DFT results

We ran r²SCAN+D3(BJ) on C52H62Si2 (P-1) and found that its unit-cell edge length b is 8.103 Å, its lattice parameter c is 17.95 Å, its mass density is 1.173 g/cc, its average nearest-neighbor distance is 1.150 Å, its shortest bond length from Si to its first coordination sphere is 1.826 Å and its maximum first-shell bond length around silicon is 1.896 Å. Experiment gives it a = 7.7, b = 8.246, c = 17.916 Å (single crystal, 123 K, single-crystal X-ray diffraction, on the paper's own axes). When Ga2Al2B3As7 (R3m) (+3% equibiaxial strain in (0001)) is calculated with DFT-HSE06, the calculated band-gap energy is 0.8 eV. When TaNbCN (R-3m) is calculated with SevenNet-0 (machine-learned potential), the atomic volume is 11 Å³/atom. We ran DFT-r2SCAN on Ce2O2S (P-3m1) (+3% equibiaxial strain in (0001)) and found that its average DOS within approximately ±0.2 eV of the Fermi level is 1.042 states/eV per atom, its spin polarisation near the Fermi level is 99.34 % and its largest local magnetic moment (spin contribution) is 0.905 μ_B. When Zr4Au4AlGa3 (P-43m) is calculated with WC, the calculated band-gap energy is 0.6 eV. We ran HSE12 on RePd2Co (I4/mmm) and found that its average DOS within approximately ±0.2 eV of the Fermi level is 0.477 states/eV per atom and its mean Fermi velocity ⟨v_F⟩ is 5.776 10⁵ m/s. When Pb7S5Se2 (C2/m) is calculated with MS-PBEl (remark: doubtful: it includes the strain energy of another functional's geometry), the enthalpy of formation is -0.5 eV per atom. When As2Se3 (P-3m1) is calculated with r²SCAN+D3(BJ), the single-crystal elastic constant C33 is 46.84 GPa, the single-crystal elastic constant C44 is 10.33 GPa and the Hill-averaged Poisson ratio is 0.270. As measured, As2Se3 (amorphous) has a Poisson's ratio of 0.29. When Cu7Au2 (P-31m) is calculated with rMS-RPBEl, the average DOS within approximately ±0.2 eV of the Fermi level is 0.279 states/eV per atom. When Ni2AgCu3 (P4/mmm) is calculated with DFT-r2SCAN, the single-crystal elastic constant C33 is 163.7 GPa, the single-crystal elastic constant C44 is 96.41 GPa, the Hill-averaged Poisson ratio is 0.397, the aggregate compressional wave velocity V_P is 4.704 km/s, the polycrystalline transverse sound velocity is 1.943 km/s and the Debye temperature from elastic constants is 285.6 K. When Ti5Te4 (I4/m) is calculated with MACE-MPA-0 (machine-learned potential), the atomic volume is 24 Å³/atom. Experiment gives it a volume of 21.65 Å³/atom (diffraction). We ran DFT (LDA) on CsIn3 (I-4m2) and found that its calculated band-gap energy is 0.0 eV. When MnCo2Pt5 (Cmmm) is calculated with SevenNet-0 (machine-learned potential), the compression modulus is 212 GPa. We ran MACE-MPA-0 (machine-learned potential) on Cd2Hg3S2Te3 (Cm) and found that its atomic volume is 33 Å³/atom. When KCoBr3 (P63/mmc) (nonmagnetic calculation) is calculated with DFT-r2SCAN, the average DOS within approximately ±0.2 eV of the Fermi level is 1.067 states/eV per atom and the energy difference ΔE relative to the calculation started from ferromagnetic (FM) order is 1178 meV per Co atom. When MgIn2SiN4 (I-42m) (+1.6% equibiaxial strain in (001)) is calculated with MACE-MPA-0+D3(BJ) (machine-learned potential), the atomic volume is 13 Å³/atom.